DFT results

| crystal | symmetry | system | method | remark | result | experiment |
|---|---|---|---|---|---|---|
| Ge3O8Si | No. 5 | - | GLLB-SC | - | directional harmonic mean hole mass ⟨1/m_h*⟩⁻¹ 3.543 mₑ | - |
| Nb2O8TiV | No. 12 | +4.5% shear deformation between [010] and [001] | r2SCAN+rVV10 | - | total magnetic moment per atom 0.23 Bohr magnetons per atom | - |
| Co4NbTi | No. 51 | (010) plane strained biaxially by +0.8% | DFT-PBEsol | - | atomic volume 12.1 Å^3/atom | - |
| CsF6KMn | No. 216 | - | MACE-MPA-0 (machine-learned potential) | - | arithmetic mean of the Voigt and Reuss shear moduli 14.02 GPa; Young's modulus (Voigt–Reuss–Hill average) 36.43 GPa; elastic stiffness coefficient c11 47.02 GPa; elastic stiffness coefficient c12 21.86 GPa; elastic stiffness coefficient c44 15.07 GPa; Poisson's ratio (Voigt–Reuss–Hill average) 0.299 | - |
| GaMg14Mo | No. 38 | - | DFT (r2SCAN) | doubtful: it includes the strain energy of another functional's geometry | enthalpy of formation 0.10 eV/atom | - |
| Ir3Si3VZr2 | No. 38 | - | DFT-PBE | - | density of states within about 0.2 eV of the Fermi energy 0.548 states/eV per atom; spin polarisation near the Fermi level 9.47 %; largest local spin magnetic moment μ_spin 1.341 μ_B | - |
| TaW | No. 166 | - | DFT-PBE | - | ρ_calc 17.21 g/cc; mean nearest-neighbour distance 2.848 angstrom; a 2.848 angstrom; lattice parameter c 15.04 angstrom; closest interatomic contact involving tungsten 2.848 angstrom | - |
| GaBP2 | P-4m2 | -3% biaxial strain in the (001) plane | DFT-PBEsol | - | a 3.368 angstrom; lattice parameter c 5.231 angstrom; ρ_calc 3.987 g/cc; mean nearest-neighbour distance 2.071 angstrom; minimum first-shell coordination distance d_min of B 2.003 angstrom; longest B bond length in the first coordination shell 2.003 angstrom | - |
| AlGaP2 | No. 115 | - | MS2 | - | atomic volume 20.6 Å^3/atom | - |
| CTa | No. 156 | - | DFT-PBE | - | ρ_calc 11.38 g/cc; mean nearest-neighbour distance 2.084 angstrom; a 3.460 angstrom; lattice parameter c 13.58 angstrom; mean distance between the tantalum site and the 4 closest atoms 2.093 angstrom | CTa (cubic, Fm-3m): density 14.5 g/cm³ (293 K) |
| CdS2Zn | No. 8 | - | DFT-PBEsol | - | minimum first-shell coordination distance d_min of S 2.315 angstrom; longest S bond length in the first coordination shell 2.515 angstrom | - |
| GeO8Si2Sn | No. 143 | under 8 GPa pressure | DFT-PBEsol | - | average electron effective mass 0.50 mₑ | - |
| CoCu2Ni | No. 156 | (0001) plane strained biaxially by -2.4%, remaining dimensions unchanged | DFT-PBEsol | - | calculated band-gap energy 0.00 eV | - |
| bcc Rb | - | - | DFT (r2SCAN) | - | ρ_calc 1.500 g/cc; mean nearest-neighbour distance 4.973 angstrom; a 5.742 angstrom; mean distance between the rubidium site and the 8 closest atoms 4.973 angstrom | density 1.53 g/cm³ (cubic), a = 5.59 Å (12 K) |
| TiMoCo3Al3 | R-3m | - | MACE-MPA-0 (machine-learned potential) | - | elastic stiffness coefficient c44 48.92 GPa; Poisson's ratio (Voigt–Reuss–Hill average) 0.319; longitudinal sound velocity v_l (polycrystalline) 5.979 km s⁻¹; v_t (polycrystal) 3.084 km s⁻¹; Debye temperature derived from elastic moduli 435.1 K | - |
| Hg5Se2Te3 | No. 119 | - | PBE0 | - | calculated minimum direct band gap 0.371 eV | - |
| Cd4S3Te | No. 156 | - | vdW-DF-C09 | - | calculated band-gap energy 0.00 eV | - |
| HgSe2Zn | No. 186 | - | DFT (r2SCAN) | - | arithmetic mean of the Voigt and Reuss shear moduli 19.57 GPa; Young's modulus (Voigt–Reuss–Hill average) 52.55 GPa; elastic stiffness coefficient c11 78.98 GPa; elastic stiffness coefficient c12 43.15 GPa; elastic stiffness coefficient c13 39.08 GPa | - |
| AlAs2B | No. 12 | - | rev-vdW-DF2 | - | calculated band-gap energy 0.00 eV | - |
| HfS6TiZr | - | sheet | DFT (r2SCAN) | - | average electron effective mass 0.58 mₑ | - |
| AsHg2RbSe | No. 119 | - | DFT-PBEsol | - | atomic volume 32.4 Å^3/atom | - |
| CdSSeZn | No. 25 | under 0.5 GPa pressure | DFT-PBEsol | - | longest Se bond length in the first coordination shell 2.604 angstrom; (V − V_0)/V_0 -0.771 % | - |
| Ga3Al3As5Sb | Cm | - | MACE-MPA-0+D3(BJ) (machine-learned potential) | - | K_0 75 GPa | - |
| AgAuPd2 | No. 225 | - | DFT (LDA) | - | K_0 189 GPa | - |
| Si2VW | No. 47 | - | DFT (LDA) | - | atomic volume 13.2 Å^3/atom | - |
| SnSi2O6 | C2 | +1.5% biaxial strain in the (001) plane | optB88-vdW | - | atomic volume 14.0 Å^3/atom | - |
| GeSiN2O | Cm | -2.25% biaxial strain in the (100) plane | GW (G0W0@PBEsol) | - | calculated minimum direct band gap 6.492 eV | - |
| BIn2Sb3 | No. 119 | - | DFT-PBE | - | calculated band-gap energy 0.00 eV | - |
| F6MoNa3 | No. 225 | under 15 GPa pressure | DFT-PBEsol | - | largest local spin magnetic moment μ_spin 2.472 μ_B | - |
| MnSbS3 | R-3 | -0.8% biaxial strain in the (0001) plane | r2SCAN+rVV10 | - | directional harmonic mean hole mass ⟨1/m_h*⟩⁻¹ 1.291 mₑ; largest local spin magnetic moment μ_spin 2.981 μ_B | - |
| Cd3MgSe2Te2 | P3m1 | - | SevenNet-l3i5+D3(BJ) (machine-learned potential) | without LO-TO splitting | highest optical phonon frequency at Γ 253 cm^-1 | - |
| HfTi4Se10 | P-3m1 | +1.6% biaxial strain in the (0001) plane | DFT-PBE | doubtful: the average over energy may be far from the value at the Fermi level itself, and can even change the other way | density of states within about 0.4 eV of the Fermi energy 0.292 states/eV per atom | - |